First-principles data

According to GFN1-xTB (tight binding), β-Si3N4 (P63/m) (+3.6% uniaxial strain along [11-20]) has an E_strain of 10.65 meV atom⁻¹ and a longitudinal stress in uniaxial tension (+) or compression (−) of 8.527 GPa. At the LDA level, intermetallic MnFe (P4/mmm, tetragonal) (-1.5% equibiaxial strain in (100)) (remark: doubtful) shows a density of states within about 0.2 eV of the Fermi energy of 1.399 states/eV per atom, an average Fermi velocity of 3.394 10⁵ m/s, an E_strain of 10.21 meV atom⁻¹ and an average in-plane stress (tensile positive) of -11.60 GPa. According to GFN1-xTB (tight binding), NbSSe (P3m1, trigonal) has a density of states within about 0.4 eV of the Fermi energy of 1.057 states/eV per atom. According to PBE, β-LiAl (Fd-3m) (+3% uniaxial strain along [001]) (remark: without LO-TO splitting) has a highest Γ-point phonon frequency of 357 cm⁻¹. According to r2SCAN, tantalum hafnium nitride (TaHfN₂) (P3m1, trigonal) (lattice fixed to that of TaNbN₂) has a density of states within about 0.4 eV of the Fermi energy of 0.559 states/eV per atom. According to PBE+D3(BJ), a sheet of CaHgCl4 has a VBM depth below vacuum of 7.76 eV. According to SevenNet-l3i5 (machine-learned potential), HfSnO4 (P21/c) (+3% uniaxial strain along [001]) has an E_strain of 5.629 meV atom⁻¹ and a longitudinal stress in uniaxial tension (+) or compression (−) of 4.809 GPa. According to TPSS, molybdenum phosphide (MoP) (P6̄m2, hexagonal) (pressure: 2.5 GPa) has a computed E_gap of 0.00 eV. Experimentally, MoP (P-6m2) at ambient pressure has a band gap of 0 eV (a metal, no gap). At the revTPSS level, CsCl-type CoTi shows an enthalpy of formation of -0.41 eV/atom. As measured, CoTi (Pm-3m) has a formation enthalpy of -82.6 kJ/mol (298 K, direct synthesis calorimetry). At the GLLB-SC level, ordered GeS₀.₂₅Se₀.₇₅ (Pm, monoclinic) (uniaxial [001] strain of -0.5%) shows an effective mass of electrons of 0.26 m_e. At the PBEsol+D3(BJ) level, indium monotelluride (InTe) (P6₃/mmc, hexagonal) (-3.6% equibiaxial strain in (0001)) shows a wavenumber of the lowest-lying optical phonon at the Brillouin zone centre (negative if imaginary) of 21.87 cm⁻¹. At the HSEsol level, CuPt-type In₀.₅Ga₀.₅As shows a computed E_gap of 0.41 eV. Experiment gives In0.5Ga0.5As (alloy) a band gap of 0.8 eV (polycrystal, 100 K, direct, n = 5e16 to 2.5e18 cm-3, photoconductivity).